Formula	Symmetry	Theory	Formation energy [eV/atom]	experimental value
SnPd5Te2	I4/mmm	r²SCAN	-0.45	-
Sn8Sr7NaF48	Fm-3m	r2SCAN0	-3.24	-
GaSc3	P63/mmc	r²SCAN	-0.38	-
GaPt	P63/mmc	PBEsol	-0.64	GaPt (P213): formation enthalpy -115 kJ/mol, or -0.594 eV per atom (give or take 0.024, by direct synthesis calorimetry)
NbScN2	P63/mmc	r²SCAN	-1.87	-
In5PdCa	P4/mmm	r²SCAN	-0.46	-
CuY2KS4	Cmcm	r2SCAN+rVV10	-1.95	-
VRb2O3	Cmce	r2SCAN+U	-2.22	-